Computed values

VBrCl (space group P3m1, trigonal) by HSE06+D3(BJ) (remark: not the ground state) => theoretical band gap 3.75 eV
NaIF<sub>6</sub> (space group R-3, rhombohedral) by vdW-DF-C09 (remark: without LO-TO splitting) => highest zone-center phonon frequency 543 cm⁻¹
magnesium selenate (space group I-4, tetragonal), -1.5% equibiaxial strain in (001) by GGA-PBEsol => theoretical band gap 4.18 eV
GaTeCl (space group P2<sub>1</sub>/m, monoclinic) by r²SCAN+D3(BJ) => density 4.298 g/cm³, mean distance to the nearest neighbour 2.320 Å, lattice constant a 5.682 Å, lattice constant b 4.095 Å, lattice constant c 7.730 Å, β of the conventional cell 90.44 ° [experiment: GaTeCl (phase not stated): density 4.17 g/cm³]
manganese thiochromite (space group P-1, triclinic), lattice fixed to that of MnCr<sub>2</sub>Se<sub>4</sub> by GGA-PBEsol => highest zone-centre vibration of the computed cell 314.1 cm⁻¹, largest spin moment on one atom 4.160 μB [experiment: unstrained MnCr2S4 (Fd-3m): ordered moment 4.7 μB (powder, for Mn, 4.2 K, neutron diffraction)]
KBaSb (space group P6<sub>3</sub>/mmc, hexagonal) by PET-OMat-S (machine-learned potential) (remark: without LO-TO splitting) => highest zone-center phonon frequency 168 cm⁻¹
CaGeIn<sub>4</sub>O<sub>8</sub> (space group R3m, rhombohedral) by SevenNet-0 (machine-learned potential) => formation energy -1.72 eV per atom
LaWN2 (space group P4/mmm) by r²SCAN => density of states within about 0.2 eV of the Fermi level 0.322 states/eV per atom, mean Fermi velocity 6.975 10⁵ m/s, Drude plasma energy (mean over directions) 5.631 eV, Drude plasma energy (in the basal plane) 6.202 eV, Drude plasma energy (along c) 4.266 eV, resistivity times mean free path, ρλ (mean over directions) 11.72 10⁻¹⁶ Ω m²